DFT results

Compound	Symmetry	Case	Method	Remark	Calculated Eg^dir [eV]	measured
alumina (Al2O3)	R-3	(11-20) face, 9.6 Å film	HSE06@PBE	-	5.459	bulk Al2O3 (α, R-3c): band gap 8.7 eV (single crystal)
zirconium tin sulfide (ZrSnS4)	P2/m	atomically thin sheet, 4 layers	HSE03	-	1.450	-
Si2N2O	Cmc21	(010) surface, 11.0 Å film	PBE0@PBE	-	5.501	-
bismuth indium selenide (BiInSe3)	R3m	atomically thin sheet, 1 layer	PBE+D3(BJ)	-	1.507	-
(100)-oriented rutile hafnium oxide surface	-	7.3 Å film	HSE06@PBE	-	5.768	bulk HfO2 (monoclinic, P21/c): smallest direct gap 5.61 eV (powder, 300 K, diffuse reflectance)
ordered Sc0.5In0.5N	C2/m	-	rev-vdW-DF2	-	1.163	-
zirconium disulfide (ZrS2)	P21/c	-	HSE06@PBE	-	1.932	-
(100)-oriented Si3GeSn2 surface	Imm2	8.2 Å film, hydrogen-capped	HSE06@PBE	-	1.508	-
(100)-oriented In3PAs2 surface	Imm2	6.4 Å film	hybrid DFT (HSE06)	-	1.513	bulk In3PAs2 (alloy, F-43m): band gap 0.7 eV (0 K, transmission edge and photoluminescence)
Na4ZrCO6	C2	(100) surface, 4.7 Å film	HSE06@PBE	-	4.177	-
Hg4ZnS5	R3m	-	DFT (r2SCAN)	doubtful: the gap is so narrow that the bands may be crossed or inverted	0.104	-
Sn2GeSeTe2	P3m1	-	HSE06@PBE	doubtful: the step to a band edge, which was taken from another method's bands, may not hold here	0.160	-
(110)-oriented α-copper indium diselenide surface	-	8.3 Å film	PBEsol+D3(BJ)	-	0.573	bulk CuInSe2 (chalcopyrite, I-42d): band gap 1.0 eV (298 K)
(11-20)-oriented ordered ZnS0.5Te0.5 surface	P3m1	6.1 Å film	DFT (PBEsol)	-	2.211	-
ordered GeSe0.5Te0.5	P21/m	-	vdW-DF-cx	-	0.304	-
stishovite (SiO2)	P42/mnm	-	WC	-	5.122	optical gap 8.75 eV (single crystal, 290 K, optical absorption threshold)
YbMg2Sb2	P-3m1	(0001) surface, 14.8 Å film	r2SCAN+D3(BJ)	4f levels left out	2.224	-
bismuth sulfide (Bi2S3)	R-3m	-	HSE03	-	0.939	Bi2S3 (Pnma): smallest direct gap 1.7 eV (electrodeposited film)
(110)-oriented zinc-blende gallium antimonide surface	F-43m	8.6 Å film	DFT (r2SCAN)	-	1.251	bulk GaSb (F-43m): band gap 0.67 eV
bismuth oxytelluride (Bi2O2Te)	I4/mmm	(101) face, 7.6 Å film	PBE+D4	-	1.172	-
thallium indium diselenide (TlInSe2)	I4/mcm	(101) face, 7.6 Å film	DFT (PBEsol)	-	1.397	bulk TlInSe2 (TlSe type, I4/mcm): smallest direct gap 1.36 eV (single crystal, forbidden direct transition fit, optical absorption)
Ba3GaN3	P63/m	(0001) surface, 5.7 Å film	vdW-DF-C09	-	1.022	-
RbPb2AsBr2	P-6m2	-	HSEsol	-	0.442	-
chalcopyrite LiInSe2	I-42d	(110) surface, 6.3 Å film	PBEsol+D3(BJ)	-	1.806	bulk LiInSe2 (Pna21): band gap 2.85 eV